orthorhombic Sr2PdAs2 (Immm)
functional: r²SCAN
energy above competing phases: 50 meV/atom
states at Fermi level: 0.24 per eV per atom

monoclinic InRh5V6O24 (C2/m)
functional: DFT-LDA
density: 5.16 g/cm³

tetragonal Th2ZnP2O2 (P-4m2), start: r²SCAN
functional: GW (G0W0@r2SCAN)
calculated band gap: 0.9 eV

4H-SiC, doped with 10^18.5 cm⁻³ Al, grown at 1700 °C with anion share 1
functional: VASP (PBEsol with hybrid band edges)
log10 of the holes per cm³: 16.24
log10 of the compensating charge per cm³: 14.21
supersaturation: -0.797 eV

orthorhombic NaIn2Cl3 (Cmmm)
functional: r2SCAN+rVV10
calculated least direct gap: 1.50 eV

rhombohedral KLaS2 (R-3m)
functional: r²SCAN
net magnetic moment: 0.0 μB per atom

rhombohedral KBiO3 (R-3)
functional: r²SCAN
net magnetic moment: 0.0 μB per atom

In2O3 (Pbcn)
functional: r²SCAN
volume: 12 Å³ per atom
experiment: In2O3 (R-3c): volume 12.61 Å³/atom (diffraction)

Pt/Ru(0001) under +1% strain at 300 °C and 3000 Pa
functional: our DFT code (PBE)
remark: counted from water less hydrogen
energy of adsorbed O: 1.85 eV

Ac2MgSiAs (P4/nmm), (111) surface
functional: r²SCAN
surface energy: 0.7 J/m²

PbHgF6 (R-3)
functional: r2SCAN+rVV10
hole mass in the heaviest direction: 3.45 mₑ
holes' distance to the next band at their edge: 0.00 eV
electrons' least distance to the next band, among the states near their edge: 4.31 eV
holes' least distance to the next band, among the states near their edge: 0.00 eV

tetragonal Ni6SnTe2 (I4mm)
functional: r²SCAN
remark: the magnetic order is undecided
largest atomic moment: 0.15 μB
magnetisation: 0.02 T
size of the spin polarisation at Fermi level: 11 %
lead of parallel spins over the best other order: 0.0 meV per magnetic atom

In2ZrI6 (P21/c), gap: HSE06, wavelength: 589, thickness: 500
functional: PBE with spin-orbit coupling, by independent particles and with the shift to HSE06's gap, at long wavelengths
long-wave refractive index by independent particles with spin-orbit coupling: 2.69
long-wave birefringence by independent particles with spin-orbit coupling: 0.067

VW (P4/nmm)
functional: GGA-PBE
density: 13.21 g/cm³
energy above competing phases: 1 meV/atom
cohesive energy: 6.95 eV/atom
states at Fermi level: 0.89 per eV per atom

Ca4CdO5 (I4/m)
functional: r2SCAN+rVV10
density: 4.35 g/cm³
energy above competing phases: 0 meV/atom
cohesive energy: 5.34 eV/atom

hexagonal Ti4Ge2N3 (P63/mmc)
functional: r²SCAN
net magnetic moment: 0.0 μB per atom

monoclinic InSbO4 (P2/c)
functional: HSE
calculated band gap: 3.0 eV

20 µm thick 2H-C layer doped at 2.8 × 10¹⁶ cm⁻³
functional: GGA-PBEsol
energy above the binaries: 22.8 meV per atom

monoclinic SbO(AsO4) (C2/c)
functional: r2SCAN+rVV10
net magnetic moment: 0.0 μB per atom

SiO2: α-quartz with 1 F and 2 H added, in charge state −1, structure d65a73
functional: our DFT code (PBEsol)
energy from the start: -0.98 eV

rhombohedral LiLa2VO6 (R-3)
functional: r²SCAN
volume: 12 Å³ per atom

HO-Si-CH2-Si(O)-CH3 dimer structure at ε = +1.5%
functional: VASP (PBE, half hole)
O 1s shift: -0.88 eV
Si 2p shift of the right atom: 0.96 eV

NiSe2 (Fd-3m), (100) surface, no spin
functional: r2SCAN+rVV10
work function: 5.0 eV

RhOF (Pmn21), (021) surface
functional: r²SCAN
remark: may be polar
surface energy: 1.0 J/m²

antiperovskite Lu3InN (Pm-3m), (110) surface
functional: GGA-PBE
surface energy: 1.5 J/m²

trigonal Sr2Bi2S5 (P-3m1)
functional: r2SCAN+rVV10
volume: 27 Å³ per atom

LiLu2Pt (Fm-3m), (111) surface, another cut
functional: r²SCAN
work function: 2.7 eV

In2Te5(I)
functional: r2SCAN+rVV10
exfoliation energy: 18.2 meV/Å²
exfoliation energy without the dispersion term: 6.0 meV/Å²

monoclinic Cs4Li3F7 (C2/c)
functional: r²SCAN
density: 4.10 g/cm³
energy above competing phases: 10 meV/atom
cohesive energy: 3.96 eV/atom

triclinic NaAlGe2O6 (P1)
functional: r²SCAN
formation energy: -2.2 eV per atom

orthorhombic Y3Ni (Cmcm), no spin
functional: r²SCAN
formation energy: -0.2 eV per atom

rhombohedral VCl3 (R-3)
functional: r2SCAN+rVV10
net magnetic moment: 0.5 μB per atom